Crystal & Symmetry & Theory & Remark & Result & observed \\
\hline
CaLaN₄ & P4/mmm, tetragonal & r2SCAN+rVV10 & - & weighted surface energy of the Wulff shape 0.811 J/m2; flatness of the minimum-surface-energy crystal shape 1; elongation ratio of the Wulff shape 1.11; formation energy of a 5 nm nanoparticle -0.771 eV atom⁻¹ & - \\
Mg₂HgZn₂Se₅ & Cm, monoclinic & r2SCAN+rVV10 & - & E_form -0.94 eV atom⁻¹ & - \\
MnSiB & P21/m & r2SCAN & the magnetic order is undecided & maximum on-site magnetic moment 0.58 Bohr magnetons; magnetization 0.00 T; magnitude of the spin polarisation P at the Fermi energy 0.00 %; ferromagnetic stabilization energy relative to the lowest competing magnetic order -4 meV per magnetic atom & - \\
TiNi3-type ThPd₃ & - & r2SCAN & - & E_form -0.95 eV atom⁻¹ & formation enthalpy = -344 kJ/mol (give or take 0.033, by high-temperature direct synthesis calorimetry) \\